Computed values

Within r2SCAN, As1 Cu1 O1 Tm1 (P4/nmm, #129) is found to have a rigidity modulus of 37 GPa and a Young's modulus (Y) of 98 GPa.

Within r2SCAN, Al2 As1 Si4 Y3 Zn2 (R3m, #160) is found to have a rigidity modulus of 49 GPa and a Young's modulus (Y) of 123 GPa.

Ag3 P6 Pb2 Sn3 (I-43m, #217) was studied in r2SCAN, where its rigidity modulus equals 28 GPa and its Young's modulus (Y) equals 71 GPa.

Ba1 Pb2 (P63/mmc, #194) was studied in r2SCAN, where its rigidity modulus equals 12 GPa and its Young's modulus (Y) equals 31 GPa.

aluminum nitride (R-3c, #167) was studied in r2SCAN, where its rigidity modulus equals 21 GPa and its Young's modulus (Y) equals 58 GPa. In the lab, AlN (P63mc) shows a shear modulus of 135 GPa (isotropic average of measured elastic constants). In the lab, AlN (phase not stated) shows a Young's modulus of 300 GPa (ceramic, solid-phase sintered).

TaMo3 (Fm-3m) was studied in r2SCAN, where its rigidity modulus equals 110 GPa and its Young's modulus (Y) equals 288 GPa.

Within r2SCAN, Ti3N5 (P4/nmm) is found to have a rigidity modulus of 59 GPa and a Young's modulus (Y) of 142 GPa.

Au1 In1 O2 (R-3m, #166) was studied in r2SCAN, where its rigidity modulus equals 36 GPa and its Young's modulus (Y) equals 99 GPa.

Within r2SCAN+rVV10, Sn4O3S (R3) is found to have a rigidity modulus of 18 GPa and a Young's modulus (Y) of 47 GPa.

Within PBEsol, Sc20Zr7N26 (R3m) is found to have a rigidity modulus of 167 GPa and a Young's modulus (Y) of 400 GPa.

TiO2 (C2/m) was studied in r2SCAN, where its rigidity modulus equals 46 GPa and its Young's modulus (Y) equals 120 GPa. As measured, TiO2 (P42/mnm) has a shear modulus of 111.6 GPa (Hill average of measured elastic constants). As measured, TiO2 (rutile, P42/mnm) has a Young's modulus of 277 GPa.

Within r2SCAN+rVV10, Cu1 Mg2 (Fddd, #70) is found to have a rigidity modulus of 33 GPa and a Young's modulus (Y) of 85 GPa.

Cu1 Ga1 O6 Ti2 (C2/m, #12) was studied in r2SCAN, where its rigidity modulus equals 33 GPa and its Young's modulus (Y) equals 84 GPa.

Within PBEsol, Y3NS (C2/m) is found to have a rigidity modulus of 58 GPa and a Young's modulus (Y) of 142 GPa.

Within r2SCAN, La2MgC4 (P4/mbm) is found to have a rigidity modulus of 57 GPa and a Young's modulus (Y) of 144 GPa.

Ge1 Mg1 O6 W1 (P42nm, #102) was studied in r2SCAN+U, where its rigidity modulus equals 109 GPa and its Young's modulus (Y) equals 278 GPa.

Au1 Pt1 Sr2 (Fm-3m, #225) was studied in r2SCAN+rVV10, where its rigidity modulus equals 24 GPa and its Young's modulus (Y) equals 63 GPa.

Within r2SCAN, Cu1 Fe1 Li1 S4 Sn1 (I-4, #82) is found to have a rigidity modulus of 23 GPa and a Young's modulus (Y) of 60 GPa.

Within r2SCAN, Ta9 W1 (Cmme, #67) is found to have a rigidity modulus of 70 GPa and a Young's modulus (Y) of 190 GPa.

Within r2SCAN, Fe1 Pd3 (Pmmn, #59) is found to have a rigidity modulus of 49 GPa and a Young's modulus (Y) of 135 GPa.

BaRu2H6 (Fd-3m) was studied in r2SCAN, where its rigidity modulus equals 51.9 GPa and its Young's modulus (Y) equals 133 GPa.

Tl4Zr3Se8 (R-3m) was studied in r2SCAN+rVV10, where its rigidity modulus equals 27 GPa and its Young's modulus (Y) equals 69 GPa.

Hf1 Nb2 Ti1 (F-43m, #216) was studied in r2SCAN, where its rigidity modulus equals 27 GPa and its Young's modulus (Y) equals 75 GPa.

Within r2SCAN, Al2 N4 O3 Si2 W1 (P3m1, #156) is found to have a rigidity modulus of 63 GPa and a Young's modulus (Y) of 157 GPa.